r2SCAN meta-GGA run on cubic Ag2O, F(O) defect, 1-in-8 replacement finished: lattice parameter a = 4.802 Å, doped-site bond distance d_avg, averaged over the 4 nearest neighbours = 2.213 Å, relative variation of the volume per atom = 3.063 %
GGA-PBEsol run on SnZrBa2O6 in P4/mmm, #123 finished: lattice parameter a = 4.175 Å, c lattice constant = 8.278 Å, crystallographic density Dx = 6.683 g/cm³, avg. NN distance rNN = 2.243 Å, average nearest-neighbor distance around Sn (CN = 6) = 2.075 Å
GGA-PBE run on BaSrF2Cl2 in Imma finished: lattice parameter a = 6.081 Å, b-axis length = 6.123 Å, c lattice constant = 14.37 Å, crystallographic density Dx = 4.146 g/cm³, avg. NN distance rNN = 2.768 Å, minimum distance between any two atoms = 2.518 Å
GGA-PBE run on YScGa4N6 in Cm, C substituting for N (site 3 of 4), 5.56% C finished: lattice parameter a = 5.878 Å, b-axis length = 10.24 Å, c lattice constant = 5.257 Å, doped-site bond distance d_avg, averaged over the 4 nearest neighbours = 2.193 Å, relative variation of the volume per atom = 0.604 %
GGA-PBEsol run on PbSiC2 in P-4m2, #115 finished: lattice parameter a = 3.359 Å, c lattice constant = 4.852 Å, crystallographic density Dx = 7.864 g/cm³, avg. NN distance rNN = 2.007 Å, average nearest-neighbor distance around C (CN = 4) = 2.083 Å
r2SCAN meta-GGA run on In4PAs2Sb in P3m1, #156 finished: lattice parameter a = 4.352 Å, c lattice constant = 14.35 Å
GGA-PBE run on ordered Sn0.25Si0.25Ge0.5 in P3m1, #156 finished: lattice parameter a = 4.155 Å, c lattice constant = 6.883 Å
r2SCAN meta-GGA run on orthorhombic perovskite HfSrO3 in Pnma, #62, Ta(Hf) defect, 25% Ta doping finished: lattice parameter a = 5.764 Å, b-axis length = 8.143 Å, c lattice constant = 5.755 Å, doped-site bond distance d_avg, averaged over the 6 nearest neighbours = 2.024 Å, relative variation of the volume per atom = -1.085 %
GGA-PBEsol run on TiSiC2 in P6_3mc, #186, Hf(Ti) defect, 1-in-8 replacement finished: lattice parameter a = 3.183 Å, c lattice constant = 10.71 Å, doped-site bond distance d_avg, averaged over the 4 nearest neighbours = 2.112 Å, relative variation of the volume per atom = 1.498 %
GGA-PBE run on epsilon-Ag3Sn in Pmmn finished: lattice parameter a = 4.877 Å, b-axis length = 6.059 Å, c lattice constant = 5.258 Å, crystallographic density Dx = 9.454 g/cm³, avg. NN distance rNN = 2.985 Å, minimum distance between any two atoms = 2.980 Å [observed: a = 4.78, b = 5.968, c = 5.184 Å (diffraction, on the paper's own axes), density = 9.93 g/cm³ (Cu3Ti type (oP8))]
GGA-PBE run on Sn2AlCuO6 in R3, #146 finished: lattice parameter a = 5.329 Å, c lattice constant = 13.83 Å
DFT-LDA run on FeSi-type RuGe finished: lattice parameter a = 4.795 Å [observed: a = 4.85 Å (cubic)]
GGA-PBEsol run on hexagonal CdTe, Al(Cd) defect, 25% Al doping finished: lattice parameter a = 4.657 Å, c lattice constant = 7.144 Å, doped-site bond distance d_avg, averaged over the 4 nearest neighbours = 2.728 Å, relative variation of the volume per atom = -2.011 %
GGA-PBEsol run on InSc2YN4 in I-4m2, #119, with -0.75% equibiaxial strain applied parallel to (001) finished: lattice parameter a = 4.591 Å, c lattice constant = 9.280 Å
GGA-PBE run on 4H-SiC in P6_3mc, #186, with -1.5% equibiaxial strain applied parallel to (0001) finished: lattice parameter a = 3.047 Å, c lattice constant = 10.18 Å [observed: unstrained SiC (4H, P63mc): a = 3.073, c = 10.115 Å]
GGA-PBEsol run on Hf2CN in P-3m1 finished: lattice parameter a = 3.169 Å, c lattice constant = 5.459 Å, crystallographic density Dx = 13.39 g/cm³, avg. NN distance rNN = 2.276 Å, minimum distance between any two atoms = 2.268 Å
GGA-PBEsol run on Hf3NbN4 in Pm-3m finished: lattice parameter a = 4.464 Å
GGA-PBE run on AlGaInP3 in P3m1, #156 finished: lattice parameter a = 3.996 Å, c lattice constant = 9.807 Å
GGA-PBE run on Cd8S4Te3Se in P3m1, #156, P(S) defect (site 2 of 2), 12.5% P doping finished: lattice parameter a = 8.738 Å, c lattice constant = 7.279 Å, doped-site bond distance d_avg, averaged over the 4 nearest neighbours = 2.519 Å, relative variation of the volume per atom = -0.308 %
GGA-PBEsol run on ReW6 in P-1, #2, Mo(Re) defect, 1-in-4 replacement finished: lattice parameter a = 2.730 Å, b-axis length = 4.446 Å, c lattice constant = 9.293 Å, doped-site bond distance d_avg, averaged over the 8 nearest neighbours = 2.718 Å, relative variation of the volume per atom = 0.193 %
GGA-PBEsol run on HgLa in P4/mmm, #123, Cd(Hg) defect, 12.5% Cd-doped, under +3% (001) epitaxial strain finished: lattice parameter a = 3.957 Å, c lattice constant = 3.661 Å, doped-site bond distance d_avg, averaged over the 14 nearest neighbours = 3.566 Å, relative variation of the volume per atom = 0.121 %
GGA-PBEsol run on ZnCu5 in P-3m1, #164 finished: lattice parameter a = 2.558 Å, c lattice constant = 12.46 Å, crystallographic density Dx = 9.009 g/cm³, avg. NN distance rNN = 2.535 Å, minimum distance between any two atoms = 2.530 Å
GGA-PBE run on AlCuTi2 in Pmmm, #47 finished: lattice parameter a = 2.909 Å, b-axis length = 3.906 Å, c lattice constant = 5.365 Å
GGA-PBEsol run on ordered Si0.5Ge0.5 in Pmma, #51 finished: lattice parameter a = 3.926 Å, b-axis length = 3.935 Å, c lattice constant = 5.551 Å, crystallographic density Dx = 3.901 g/cm³, avg. NN distance rNN = 2.388 Å, minimum pair distance r_min (H atoms omitted) = 2.369 Å